Simulation summary

trigonal SrGa$_{2}$H$_{2}$ (No. 164), r2SCAN structure by r2SCAN with spin–orbit coupling + Boltzmann transport with a constant mean free path (remark: not checked against measurements; its Fermi surface is small, so slight doping could change this greatly) => orbital MR (B ⊥ I, Bλ = 100 T nm, three-axis average) 3.1 %, orbital MR (B ⊥ I, Bλ = 1000 T nm, three-axis average) 170 %, longitudinal orbital magnetoresistance Δρ/ρ at Bℓ = 100 T nm, averaged over three axes 0.81 %, longitudinal orbital magnetoresistance Δρ/ρ at Bℓ = 1000 T nm, averaged over three axes 23 %
Si2N2O (Cmc21), P on Si's site next to interstitial H, charge +1, spin 1/2, about C1 symmetry, nucleus: N with 3 Si at 1.72 to 1.73 Å, 2.52 Å from the atom with the most spin by HSE06 (remark: this charge is never the stable one) => l = 1 component of the spin population in the atom's PAW sphere 0.023 electrons
Sc-doped wurtzite GaN with Sc on 4.17% of cation sites, stress-free, one quasi-random Ga46Sc2N48 cell by HSE06 (remark: not checked against measurements) => k$_{t}$^2 2.0 %
encounter complex for gas-phase conversion of MoOF$_{4}$ and Al(CH$_{3}$)$_{2}$Cl into MoOClF$_{3}$ and Al(CH$_{3}$)$_{2}$F by ligand exchange, singlet by ωB97X-V => separation of the aluminum and fluorine atoms between which the reaction forms a bond 1.86 Å, MBO of the Al–F bond that forms in the reaction 0.47
monoclinic HfO$_{2}$(-111) hydroxylated to 2.3 bridged and 2.3 terminal OH groups/nm², O atom (in C6H15O3Si; bonded to C and Si, and to Hf of the surface; one of 2 alike) of the adsorbed product of the step O-H* + Si(OEt)4 → O-Si(OEt)3* + EtOH, coverage 0.76 per nm² by PBEsol ΔSCF on r2SCAN+rVV10 geometries (remark: its lab check passed, but had no case like this; the product may have lower forms) => E$_{B}$(O 1s) (adsorbate-free surface E$_{vac}$ = 0, calibrated to one experimental line) 537.28 eV, O 1s chemical shift referenced to the substrate's own O 1s line 1.93 eV
the Σ13 (431)[-111] symmetric tilt grain boundary in CsCl-type IrAl by RPBE (remark: not checked against measurements) => grain boundary formation energy 1.139 J/m2
Si dangling orbital (•Si≡Ge2Si) in the near-interface region of HfO$_{2}$/SiO$_{2}$ on (001)-oriented Si$_{0.75}$Ge$_{0.25}$ strained to the Si lattice, 0.6 Å into the Si0.75Ge0.25 from interface 4, the lower (001) face of Si0.75Ge0.25 against SiO2, total charge 0, reaction: Si• + H2O → Si-OH + H by HSE06 + transition-state theory with a kT/h prefactor (remark: one path at one site in one model; the released atom ends up bonded, not free; may include a change elsewhere in the stack; not checked against measurements) => log₁₀ of the forward reaction rate (s⁻¹) including zero-point energy at 125 °C 0.0, log₁₀ of the forward reaction rate (s⁻¹) including zero-point energy at 400 °C 5.5, log10 k$_{r}$ (s⁻¹, ZPE-corrected, T = 125 °C) -1.8, log10 k$_{r}$ (s⁻¹, ZPE-corrected, T = 400 °C) 4.4
Ta3AlC2 (P63/mmc) by RPBE => cell length a 3.1156 Å, unit-cell parameter c 19.3499 Å [experimental value: a = 3.09, c = 19.135 Å (293 K, diffraction)]
BOH(a) → OH(a) + B(a) on the Mo(321) facet by RPBE//rev-vdW-DF2 (remark: not checked against measurements) => energy change of the surface reaction, each species adsorbed on its own -0.34 eV
Sc- and F-doped o-Hf$_{0.5}$Zr$_{0.5}$O$_{2}$ (Pca2₁), Sc on 6.25% of cation sites and F on 3.12% of anion sites, stress-free, one quasi-random Hf15Zr15Sc2O62F2 cell by r2SCAN (remark: not checked against measurements) => ⟨ε$_{∞}$⟩ 4.79
α-cristobalite SiO2(101) with 4.9 single silanols per nm², N atom (in C8H21HfN2O; bonded to 2 C and Hf; one of 2 alike) of the adsorbed product of the step O-Hf(NEt2)3* + H2O → O-Hf(NEt2)2(OH)* + HNEt2 (earlier: Hf(NEt2)4 binds at O-H and loses NEt2 as HNEt2), coverage 0.61 per nm² by PBEsol ΔSCF on r2SCAN+rVV10 geometries (remark: its lab check passed, but had no case like this; the product may have lower forms) => E$_{B}$(N 1s) (adsorbate-free surface E$_{vac}$ = 0, calibrated to one experimental line) 402.76 eV
scandium-doped Hf$_{0.5}$Zr$_{0.5}$O$_{2}$, antipolar orthorhombic phase (Pbca), 18.8% of cation sites doped, 4.69% of oxygen sites vacant as compensation, stress-free, one quasi-random Hf13Zr13Sc6O61 cell by r2SCAN+rVV10 (remark: not checked against measurements; the polar phase is strongly distorted; a more distorted form of the stress-free polar phase is lower) => energy relative to the polar o-phase (Pca2_1) -8.8 meV per formula unit
clean Cu(111) surface, reaction RuO4 → RuO3* + O* at a full inhibitor layer of 1,3-dimethylimidazol-2-ylidene (bound by IMe → C5H7N2* + ½ H2; 3.4 per nm²), 1.48 nm² cell, gas at 10 Pa by transition-state theory on optB88-vdW//r2SCAN+rVV10 (remark: not checked against measurements; the inhibitors move aside, over an unknown barrier; with estimated vibrations) => E$_{a}$(from adsorbed state, 250 °C) in the Arrhenius rate law 0.96 eV, log10 of the rate constant from the adsorbed state in s⁻¹ at 250 °C 3.9, log10 of the reverse rate constant in s⁻¹ at 250 °C 7.2, log10 of the forward rate per site in s⁻¹ at 250 °C, ignoring the reverse reaction 3.7
clean Ru(0001) surface, reaction PC4H11O3* + PC4H10O3* → P2C8H19O5* + H2O* at a full inhibitor layer of butylphosphonic acid (bound by BuPO3H2 → PC4H10O3* + ½ H2; 5.7 per nm²), 1.57 nm² cell by RPBE//r2SCAN+rVV10 (remark: r2SCAN+rVV10 missed its lab check on layers' densities and losses; a lower path may exist; other bonds change too) => activation energy barrier 1.92 eV
hydroxylated bixbyite In$_{2}$O$_{3}$(111) (3.4 bridging OH/nm²) after adsorption of 3.4 HF/nm², removal of one surface atom as H2O(g), 1.78 nm² cell by RPBE//r2SCAN+rVV10 (remark: not checked against measurements; a rebuilt layer, which a real surface needn't reach; an upper bound) => energy required for removal at the least strongly held site found, any ligands being taken from the surface 0.74 eV
step in which adsorbed MoCl$_{5}$ and adsorbed SiI$_{3}$ react to give adsorbed MoCl$_{4}$ and adsorbed SiClI$_{3}$ on Si-terminated tetragonal MoSi$_{2}$(112) by harmonic transition-state theory on optB88-vdW//rev-vdW-DF2 (remark: the same calculation in rev-vdW-DF2 missed its lab check on barriers; close to its periodic image, so may depend on the cell's size; a much lower path may exist; only an estimate, as no saddle converged; further bonds break past the saddle) => 200 °C forward rate constant per site at unit coverages, log10(k/s⁻¹) -1.0, 300 °C forward rate constant per site at unit coverages, log10(k/s⁻¹) 1.2, 400 °C forward rate constant per site at unit coverages, log10(k/s⁻¹) 2.8
gaseous Zr(SH)⁺, triplet, cation of: (sulfanyl)zirconium by ωB97M-V//ωB97X-D3(BJ) (remark: the singlet is spin-contaminated, so the true gap is probably about twice this) => E$_{el}$(S = 0) − E$_{el}$(S = 1) 0.20 eV
anatase polymorph of TiO$_{2}$, (112) film at +0.5% biaxial strain, space group C2/c, the ideal anatase cell's axes a ≤ b by PBEsol (remark: the same calculation in PBEsol on the r2SCAN+rVV10 structure missed its lab check) => electronic dielectric constant along a 6.86, relative permittivity at optical frequencies for E ∥ b 6.86, clamped-ion dielectric constant in the c direction 6.29
MnP-type NiSi (No. 62) by r2SCAN + Boltzmann transport (remark: this method missed its lab check) => electrical resistivity due to phonon scattering at 295 K, current along a 8.66 μΩ cm, b-axis phonon-limited resistivity at 295 K 9.53 μΩ cm, ρ$_{c}$(295 K), phonon-limited 9.22 μΩ cm, average electrical resistivity over crystal directions at 295 K, phonon scattering only 9.12 μΩ cm
electron-attachment-induced cleavage of vapor-phase NFCl$_{2}$ into neutral NFCl and the atomic chlorine anion by PBE0-D3(BJ)//ωB97X-D3(BJ) (remark: not checked against measurements) => thermochemical reaction threshold ΔE(0 K) -2.10 eV
CH3C(CH3)NCCH adsorbed on Co/Si-terminated CoSi(100) by r2SCAN+rVV10//rev-vdW-DF2 (remark: the same calculation in rev-vdW-DF2 missed its lab check on binding energies; the slab's lower magnetic state isn't used) => harmonic-oscillator adsorption free energy at 10 Pa, 200 °C -1.29 eV, harmonic-oscillator adsorption free energy at 10 Pa, 300 °C -0.98 eV, harmonic-oscillator adsorption free energy at 10 Pa, 400 °C -0.66 eV
neutral N atom interacting with a neutral Ba atom in vacuum, lowest electronic state found, relative to the separate atoms by scalar-relativistic Hartree-Fock (remark: not checked against measurements) => two-body interaction energy at 0.2 Å separation 7183.9 eV, two-body interaction energy at 0.25 Å separation 4430.4 eV, two-body interaction energy at 0.3 Å separation 2926.3 eV, two-body interaction energy at 0.35 Å separation 2042.3 eV, two-body interaction energy at 0.4 Å separation 1470.4 eV, two-body interaction energy at 0.45 Å separation 1073.3 eV
P42/nmc HfO$_{2}$ containing 3.12% uncompensated V_O per O site, clamped to the polar phase's (111) plane at 0% biaxial strain, in its own lowest orientation, Hf32O62 cell by r2SCAN (remark: not checked against measurements; the tetragonal cell is distorted, and is tetragonal only on average) => pseudocubic short-axis length 5.075 Å, intermediate axis length of the pseudocubic unit cell 5.092 Å, longest pseudocubic lattice constant 5.180 Å
gallium zinc oxide (amorphous, 1 Ga per 5 Zn), Zn atom (bonded to 4 O at 1.89 to 2.06 Å), defect-free, quenched sample 1 by r2SCAN (remark: such values missed their lab check; a learned potential made the glass) => ⁶⁷Zn quadrupolar coupling constant C_Q -27.1 MHz, electric-field-gradient (EFG) asymmetry η 0.50
GaN (P63mc), wurtzite structure, under a constant hydrostatic pressure of 4 GPa, in tension along [0001], other stresses relaxed, stress and strain counted from the hydrostatic state by r2SCAN => enthalpy per atom at 1% tensile strain relative to zero strain 1.2 meV/atom, enthalpy per atom at 2.5% tensile strain relative to zero strain 8.0 meV/atom, enthalpy per atom at 5% tensile strain relative to zero strain 31.8 meV/atom, enthalpy per atom at 7.5% tensile strain relative to zero strain 70.3 meV/atom, enthalpy per atom at 10% tensile strain relative to zero strain 121.2 meV/atom, enthalpy per atom at 12.5% tensile strain relative to zero strain 181.9 meV/atom
low-density a-InGaZnO$_{4}$ (ρ = 5.53 g/cm³), In atom (bonded to 5 O; 2.90 Å from the defect) at interstitial H (charge -1; as a hydroxyl; nearest metals Ga at 2.6 Å, Ga at 2.7 Å, Zn at 2.8 Å, In at 2.9 Å and In at 3.0 Å) by r2SCAN (remark: such values missed their lab check, which had only other elements; a learned potential made the glass; metals trap two of the electrons, and in HSE06 such forms are almost never as stable as charge +1; includes a lasting rearrangement of the glass) => QCC C_Q for In-115 193 MHz, electric-field-gradient (EFG) asymmetry η 0.68
Al2O3 on Al0.25Ga0.75N(0001), Al atom (bonded to 4 N at 1.89 to 1.93 Å; 1.7 Å into the Al0.25Ga0.75N from the interface at the N face (000-1) of Al0.25Ga0.75N) in a stack by HSE06 (remark: one small model of the interface; the glass has partly ordered) => q$_{IAO}$(Al) in the ground state 1.08 e
cubic NiAl (No. 221), Hf_Ni at the (112) APB, with a shift of 1/2[11-1] by r2SCAN => hafnium Bader net charge at the nearest site to the fault plane 0.98 e, shortest interatomic distance from Hf at the site adjacent to the fault plane (closest site) 2.536 Å, Q$_{Bader}$(Hf), far from the fault 0.86 e, shortest bond length of Hf in the bulk-like region away from the fault 2.651 Å, relaxation volume far from the fault 16.0 Å^3
amorphous mixed oxide of indium, gallium and zinc in the atomic proportions 1:2:1, O atom (neighbours Ga at 1.87 Å (which has 5 O), Zn at 1.92 Å (4 O), In at 2.04 Å (5 O); 2.71 Å from the defect) at an O vacancy (charge 0; the missing O was bonded to 1 In and 2 Ga; nearest metals In at 1.6 Å, Ga at 1.7 Å, Ga at 2.1 Å, Ga at 3.5 Å and Ga at 3.7 Å) by r2SCAN (remark: such values missed their lab check; a learned potential made the glass) => ¹⁷O NMR quadrupolar coupling parameter C_Q 5.25 MHz, electric-field-gradient (EFG) asymmetry η 0.61
an isolated pair of neutral Se and Re atoms, lowest electronic state found, spin-unrestricted by scalar-relativistic LDA (remark: unlike r2SCAN's) => number of excess majority-spin electrons at a distance of 0.4 Å 1, number of excess majority-spin electrons at a distance of 1.8 Å 1, number of excess majority-spin electrons at a distance of 2 Å 3, number of excess majority-spin electrons at a distance of 2.2 Å 3
a 3-atom Rh cluster on Ir(111), unreacted with the surface by PBEsol (remark: the same calculation in r2SCAN+rVV10 missed its lab check) => energy of the heaped or upright form less the flat-lying form 1.94 eV
CH2CH adsorbed on Al-terminated RuAl(100) by optB88-vdW//rev-vdW-DF2 (remark: the same calculation in rev-vdW-DF2 missed its lab check) => formation energy ΔE$_{f}$ with respect to gaseous CH$_{4}$ and H$_{2}$ 2.05 eV